Computed values

At the r2SCAN level, AlScCO (R-3m) shows a shear modulus of 130 GPa and a Young's modulus of 316 GPa. At the PBE level, Li2N3Cl (Pmc21) shows a shear modulus of 4.9 GPa and a Young's modulus of 13 GPa. According to r2SCAN, K2ZnGe3 (P6/mmm) (no spin) has a shear modulus of 25 GPa. According to r2SCAN, Ir6NiY2 (R-3m) has a shear modulus of 88 GPa and a Young's modulus of 234 GPa. According to r2SCAN, LuKF4 (Cmcm) has a shear modulus of 19 GPa and a Young's modulus of 48 GPa. According to r2SCAN, Rh2HfB2 (Cc) has a shear modulus of 131 GPa and a Young's modulus of 334 GPa. According to r²SCAN+rVV10, ThSeS (P-62m) has a shear modulus of 48 GPa and a Young's modulus of 125 GPa. According to r2SCAN, BaRa3Si2O4 (P21/m) has a shear modulus of 23 GPa and a Young's modulus of 58 GPa. According to r2SCAN, CeBC (C2/m) has a shear modulus of 62 GPa and a Young's modulus of 154 GPa. In the lab, Bi2Te3 (R-3m) shows a shear modulus of 18 GPa (polycrystal, 300 K, resonant ultrasound) and a Young's modulus of 47 GPa (polycrystal, 300 K, resonant ultrasound). At the r²SCAN+rVV10 level, Bi2Te3 (P-3m1) shows a shear modulus of 15 GPa and a Young's modulus of 37 GPa. According to r2SCAN, HgThLi2 (Fm-3m) has a shear modulus of 31 GPa and a Young's modulus of 78 GPa. According to r2SCAN, GaPd2 (Pnma) has a shear modulus of 46 GPa and a Young's modulus of 127 GPa. At the r²SCAN+rVV10 level, Bi2TlMg2Na (P4mm) shows a shear modulus of 9 GPa and a Young's modulus of 25 GPa. According to PBE, Heusler AlPt2Sc has a shear modulus of 15.5 GPa and a Young's modulus of 45 GPa. At the r²SCAN+rVV10 level, BiAuK2Cs2 (P-6m2) shows a shear modulus of 8 GPa and a Young's modulus of 20 GPa. At the r2SCAN level, SrRhCuP2 (P4/nmm) shows a shear modulus of 36 GPa and a Young's modulus of 93 GPa.